Simulation summary

CCr2Ga MAX phase [P6_3/mmc] (+1.5% uniaxial strain along [1-100]) was studied in GGA-PBEsol, where its computed VBM–CBM gap equals 0.00 eV. Experimentally, unstrained CCr2Ga (Cr2AlC type, P63/mmc) has a band gap of 0 eV (a metal, no gap).
Within optB88-vdW, A15 Nb3Pt [Pm-3n] is found to have a computed VBM–CBM gap of 0.00 eV. When it is measured, the band gap is 0 eV (A15, a metal, no gap).
MgNd [P4/mmm] (+2% biaxial strain in the (001) plane, other dimensions held) was studied in GGA-PBEsol, where its magnetic moment equals 0.00 μB/atom.
Within GGA-PBE, sulvanite-type Cu3TaSe4 [P-43m] (-1% uniaxial strain along [111]) (remark: doubtful) is found to have a longitudinal stress in uniaxial tension (+) or compression (−) of -0.492 GPa.
As2Ga2InSb [Imm2] was studied in PET-OMat-S (machine-learned potential), where its formation enthalpy equals -0.21 eV/atom.
Within PBEsol+D3(BJ), LaAgSeTe [P21/c] (on the lattice of LaAgSTe) is found to have a computed VBM–CBM gap of 0.54 eV.
SnSiO4 [Pmn21] (+2.4% biaxial strain in the (001) plane) was studied in GGA-PBE, where its E(ε) − E(0) equals 12.35 meV/atom and its direction-averaged in-plane stress σip (positive for tension) equals 8.213 GPa.
2H-BaMnO3 [P6_3/mmc] was studied in GGA-PBEsol (remark: not the ground state), where its volume equals 13.4 A^3/atom. Measurements on it find a volume of 13.54 Å³/atom (diffraction).
An ultrathin sheet of Hf2S6Sn (on the lattice of Hf2TiS6) was studied in GGA-PBEsol, where its average nearest-neighbor distance equals 2.494 Å, its thickness d from the bottommost to the topmost atom equals 3.239 Å and its average distance from the Sn site to its 6 nearest neighbors equals 2.550 Å.
Within MACE-MPA-0 (machine-learned potential), Co4NiSi10 [R-3m] is found to have a C44 of 60.19 GPa, a Poisson's ratio (Voigt–Reuss–Hill average) of 0.337, a polycrystalline longitudinal elastic wave velocity vl of 7.571 km/s, a speed of sound (shear waves, polycrystal) of 3.751 km/s and a θD from elastic constants of 532.6 K.
GeSi7C8 [P3m1] was studied in r2SCAN+rVV10, where its computed direct gap Eg,dir equals 3.743 eV.
Within r²SCAN, Al12Mo2NbTa [Pmmm] (-2.4% uniaxial strain along [100]) is found to have a volume of 15.1 A^3/atom.
Within LDA, Al2AsGaP2 [P3m1] is found to have a formation enthalpy of -0.50 eV/atom.
Within r²SCAN, Co2FeO6Rb5 [I-42d] is found to have a computed Eg sampled on the k-grid (possibly larger than the full-zone gap, set to 0 when less than 0.1 eV) of 1.38 eV.
Sb2STe2 [C2/m] (+0.75% shear strain between [010] and [100]) was studied in PBE+D3(BJ), where its average nearest-neighbor distance equals 2.819 Å, its shortest Sb–X distance (X in the first shell) equals 2.641 Å and its d_max from Sb to its first coordination shell equals 3.158 Å.
As2B4GaN3 [Cm] was studied in r2SCAN+rVV10, where its direction-averaged hole mass mh (harmonic mean) equals 0.493 m₀.
Within PET-MAD-S 1.6 (machine-learned potential), AsCd [P6_3/mmc] (remark: doubtful: it relaxed to a cell whose proportions differ from the given one's by over 8%) is found to have a ΔE (vs. Pbca phase) of 277.1 meV/atom.
HfSi2Ta [P4/mmm] was studied in MACE-MPA-0 (machine-learned potential) (remark: without LO-TO splitting), where its highest Γ-point phonon frequency equals 332 1/cm.
Within PET-OMAD-S (machine-learned potential), rhombohedral GeTe (-1.6% biaxial strain in the (10-10) plane) is found to have a volume of 26.0 A^3/atom. Experiment gives unstrained GeTe (Fm-3m) a volume of 27.27 Å³/atom (diffraction).
HgSn3 [P6_3/mmc] was studied in PET-OMAD-S (machine-learned potential), where its volume equals 25.5 A^3/atom.
Ge6STe5 [P1] (+1.5% biaxial strain in the (001) plane) was studied in PW91, where its direction-averaged hole mass mh (harmonic mean) equals 0.173 m₀.
Within LDA, CGeO4 [Cc] is found to have a computed direct gap Eg,dir of 3.678 eV.
An ultrathin sheet of Cu2S4W was studied in GGA-PBEsol, where its ionisation energy equals 5.70 eV.
2H-NbSe2 (-1% biaxial strain in the (0001) plane) was studied in GFN1-xTB (tight binding) (remark: doubtful: it relaxed to a cell whose proportions differ from the given one's by over 8%), where its electronic DOS in a window of about ±0.2 eV centered on the Fermi energy equals 1.409 states/eV per atom, its E(ε) − E(0) equals 0.885 meV/atom and its direction-averaged in-plane stress σip (positive for tension) equals -1.148 GPa.